Simulation summary

| Formula | Space group | observed | Method | Elastic shear modulus [GPa] | Elastic modulus [GPa] |
|---|---|---|---|---|---|
| FeB-type TiSi | Pnma | Young's modulus 255 GPa (polycrystal, nanoindentation at 50 mN) | r2SCAN | 106 | 259 |